Calculated properties

Cu₂CdHfO₄ in #164
functional: DFT-r2SCAN
magnetization M: 0.02 μ_B/atom

Pb₂SnTiO₆ in #38
functional: DFT-PBE
calculated energy gap: 1.76 eV

BaPbZr2O6 in Pmm2, -3% biaxial strain in the (001) plane
functional: DFT-PBEsol
remark: without LO-TO splitting
top zone-centre optical mode: 772 cm⁻¹

ordered Zr₀.₅Ti₀.₅SSe, two-dimensional structure
functional: DFT-HSE06
remark: doubtful: the step to a band edge, which was taken from another method's bands, may not hold here
calculated energy gap: 0.61 eV

TaW₃S₈ in #187
functional: optB88-vdW
volume per atom: 18.8 A^3/atom

GaN in P-6m2
functional: DFT (LDA)
remark: doubtful: it relaxed to a cell whose proportions differ from the given one's by over 8%; without LO-TO splitting
top zone-centre optical mode: 785 cm⁻¹
experiment: GaN (F-43m): highest zone-centre phonon 552 cm⁻¹

CsCl-type CaTl in Pm-3m
functional: DFT-r2SCAN
volume per atom: 28.6 A^3/atom
experiment: volume 28.47 Å³/atom (diffraction)

CoIr₂Si₆ in #164, under uniaxial strain of +2% in the [11̄00] direction
functional: optB86b-vdW
volume per atom: 14.7 A^3/atom

PbSO3 in P21/m
functional: DFT-PBEsol
heat of formation: -1.36 eV atom⁻¹
experiment: PbSO3 (phase not stated): formation enthalpy -669.9 kJ/mol (298 K)

La₆V₂₃C in #225
functional: DFT-PBE
largest local spin magnetic moment μ_spin: 0.000 μB

ordered BaZr₀.₅Ti₀.₅O₃ in #123, sheared by +1.5% between the [001] and [110] axes
functional: DFT-PBE
harmonic average of the effective mass of holes over crystal directions: 1.276 mₑ
E_strained − E_unstrained: 0.997 meV/atom
stress in shear: 1.491 GPa

PbSrHfSnO₆ in #47, under 9 GPa pressure
functional: MACE-MPA-0 (machine-learned potential)
remark: without LO-TO splitting
top zone-centre optical mode: 838 cm⁻¹

SnGe₂S₃ in #164
functional: DFT-PBE
volume per atom: 21.6 A^3/atom

MoO₃ in #221
functional: DFT-r2SCAN
heat of formation: -1.95 eV atom⁻¹
experiment: MoO3 (Pnma): formation enthalpy -180 kcal/mol, or -1.95 eV/atom

spinel Zr₃N₄
functional: r2SCAN+D3(BJ)
remark: doubtful
average electronic part of the relative permittivity: 8.963
n∞ (orientational average): 2.994
experiment: Zr3N4 (phase not stated): refractive index 3.2

GePbC₂ in #187
functional: DFT (LDA)
shear modulus (VRH average): 38.32 GPa
polycrystalline Young's modulus (Hill): 97.79 GPa
single-crystal elastic constant C11: 317.0 GPa
single-crystal elastic constant C12: 155.2 GPa
single-crystal elastic constant C13: 15.27 GPa